Calculated properties

crystal & symmetry & functional & net moment [μB per atom] & lab value \\
\hline
6H-BaRuO3 & P63/mmc & r2SCAN & 0.40 & BaRuO3 (3C cubic perovskite, Pm-3m): saturation moment per atom = 0.16 μB \\
CaNi & R-3m & r2SCAN+rVV10 & 0.06 & - \\
orthorhombic V$_{6}$O$_{13}$ (hexavanadium tridecaoxide) & Fmmm & r2SCAN+U & 0.00 & - \\
tetragonal ScFe$_{4}$P$_{2}$ & P4$_{2}$/mnm & r2SCAN & 1.43 & - \\
UH₂Br & R3̄m & r2SCAN+rVV10 & 0.00 & - \\
Fe2Si & P-3m1 & r2SCAN & 0.00 & - \\
CrVO4-type iron phosphate & - & r2SCAN+U & 0.00 & - \\
tetragonal Sr$_{2}$CuMnO$_{3}$S & P4/nmm & r2SCAN & 0.50 & - \\
tetragonal Ba$_{2}$Mn$_{3}$As$_{2}$O$_{2}$ & I4/mmm & r2SCAN & 0.00 & - \\
monoclinic Ta$_{2}$MoO$_{6}$ & C2/m & r2SCAN & 0.00 & - \\
CuMg5O6 & C2/m & r2SCAN & 0.00 & - \\
Mn3(BO3)2 & Pnnm & r2SCAN+U & 0.00 & - \\
In2Cr3O8 & C2/m & r2SCAN & 0.00 & - \\
rutile manganese(II) fluoride & - & r2SCAN+U & 0.00 & - \\
rhombohedral ZnNi$_{4}$O$_{8}$ & R$\bar{3}$m & r2SCAN & 0.00 & - \\
rhombohedral Ca$_{3}$BiO$_{6}$ & R$\bar{3}$ & r2SCAN & 0.10 & - \\
monoclinic Ba$_{6}$RhN$_{2}$ & C2/m & r2SCAN+rVV10 & 0.05 & - \\
tetragonal Ag$_{2}$CoF$_{6}$ & P4$_{2}$/mnm & r2SCAN+U & 0.33 & - \\
orthorhombic MnSnSb$_{2}$O$_{8}$ & Cmmm & r2SCAN & 0.00 & - \\
MAX-phase Cr$_{2}$GaN & - & r2SCAN & 0.00 & - \\
orthorhombic La$_{2}$Cu$_{2}$O$_{5}$ & Pbam & r2SCAN & 0.00 & - \\
monoclinic YPuBr$_{5}$ & P2$_{1}$/m & r2SCAN+rVV10 & 0.86 & - \\
HfNb2Te6 & C2/m & r2SCAN+rVV10 & 0.00 & - \\
monoclinic Mg$_{2}$VCl$_{6}$ & C2/m & r2SCAN+U+rVV10 & 0.00 & - \\